Simulation summary

1. OsSbS in P2<sub>1</sub>/c: PBE calculated minimum direct energy gap 1.348 eV [measured: band gap = 1.2 eV (thermal gap, from data above 700 K, resistivity vs temperature)]
2. Sn2HfTiO6 in Fm-3m, on the lattice of Pb2HfTiO6: SCAN calculated minimum direct energy gap 2.164 eV
3. Ba<sub>2</sub>InNbO<sub>6</sub> (barium indium niobium oxide) in P4/mmm, +2% biaxial strain in the (001) plane: revPBE calculated minimum direct energy gap 1.352 eV
4. ordered WS<sub>1.5</sub>Te<sub>0.5</sub> in P3m1: PBE0@PBE calculated minimum direct energy gap 2.301 eV
5. Sr<sub>2</sub>CaO<sub>3</sub> (strontium calcium oxide) in P-3m1, -2.4% biaxial strain in the (0001) plane: WC+SOC calculated minimum direct energy gap 3.372 eV
6. Ga3AlSb4 in Pmm2, +0.75% uniaxial strain along [010]: mBJ calculated minimum direct energy gap 1.030 eV
7. Ba<sub>2</sub>CaWO<sub>6</sub> (barium calcium tungsten oxide) in I4/m, -1.2% biaxial strain in the (110) plane: HSE06@PBE calculated minimum direct energy gap 4.775 eV [measured: unstrained Ba2CaWO6 (I4/m): band gap = 3.6 eV (powder, diffuse reflectance)]
8. CuAlTe<sub>2</sub> (copper aluminum telluride) in P3m1, at 4 GPa: r²SCAN+D3(BJ) (remark: doubtful: the gap is so narrow that the bands may be crossed or inverted) calculated minimum direct energy gap 0.130 eV [measured: CuAlTe2 (chalcopyrite, I-42d) at ambient pressure: band gap = 2.06 eV (300 K)]